Calculated properties

According to DFT (LDA), BaPb2O3 (Immm) has a hole effective mass mh* harmonically averaged over directions of 0.333 m₀.

According to DFT-r2SCAN, TaRhP (P-62m) has a ΔHf of -0.84 eV/atom.

At the PET-OMat-S (machine-learned potential) level, Zr4CN3 (P-3m1) shows a G_VRH of 140.2 GPa, an E_VRH of 348.8 GPa, a second-order elastic constant C11 of 431.8 GPa, a second-order elastic constant C12 of 134.5 GPa, a second-order elastic constant C13 of 105.1 GPa and a second-order elastic constant C33 of 490.9 GPa.

At the HISS level, ordered LaAl1.5Ga0.5 (Pmm2) shows a computed bandgap energy of 0.00 eV.

In experiments on InSe (R3m), the bulk modulus is 34.6 GPa (the Reuss average, a lower bound, from the elastic constants). According to PET-OMAD-S (machine-learned potential), InSe (Pnnm) has a bulk modulus of 30 GPa.

At the DFT-HSE06 level, Ca4PbTe5 (I4/mmm) (+3.6% [100]/[001] shear strain) shows a computed bandgap energy of 1.71 eV.

According to DFT-PBEsol, CuAl4Si (R-3m) (on the lattice of PtAl4Si) has an e-ph resistivity at 300 K (I ∥ ab) of 11.96 μΩ cm, a c-axis ρe-ph at 300 K of 21.89 μΩ cm, a total EPC strength λ of 0.518 and an electron mean free path at 300 K of 8.822 nm.

According to DFT-r2SCAN, Ti3Ta2Zn (Cmmm) (remark: doubtful: the cells may differ in a second way, such as a distortion that only some of them made, so their differences needn't come from the stated change) has a density of states within about 0.2 eV of the Fermi energy of 1.117 states/eV per atom, an orientationally averaged unscreened plasma frequency of 3.441 eV and a directionally averaged resistivity–mean free path product of 11.71 10⁻¹⁶ Ω m².